Crystal & Symmetry & System & Functional & Remark & Magnetic moment [μB/atom] & measured \\
\hline
FeRhCu2 & P4/mmm & - & r2SCAN & - & 1.0 & - \\
VAu3 & Pm-3m & on the lattice of VPt3 & PBEsol & - & 0.9 & - \\
RbLi2CrO4 & I-42m & spins alternating (001) planes & LDA+U & - & 0.0 & - \\
VCoFe6Pt2Ni6 & Cm & - & PBEsol & doubtful & 1.1 & - \\
Ti2CrN3 & I4/mmm & - & LDA & - & 0.3 & - \\
VSn2PtS8 & P2/m & -3.6% uniaxial strain along [100] & r2SCAN+SOC & - & 0.1 & - \\
Sr2CuFeO3Se & P4/nmm & - & HSE03 & - & 0.6 & - \\
MnFe5Ga4 & P4/mmm & - & OFR2 & - & 0.5 & - \\
CrPt4CoP & P4/mmm & - & AM05 & doubtful & 0.3 & - \\
Mn2CoAl & F-43m & +0.75% biaxial strain in the (110) plane & PBEsol & doubtful & 0.5 & unstrained Mn2CoAl (F-43m): saturation moment per atom 0.5 μB (polycrystal, 5 K, SQUID magnetometry) \\
Ta2VS2Se4 & P3m1 & - & PBEsol & - & 0.1 & - \\
CoZr4N5 & I4/m & spins ferromagnetic & HSE06 & - & 0.2 & - \\
Mn5Co6Ga & Cmmm & - & SOGGA & - & 1.7 & - \\
LiMgFeO3 & Imm2 & -1.5% uniaxial strain along [001] & LMBJ & - & 0.0 & - \\
trigonal FeGa2S4 & - & spins alternating (10-10) planes & SOGGA11 & - & 0.0 & - \\
VW3N5 & Cm & on the lattice of Nb3VN5 & LDA & - & 0.1 & - \\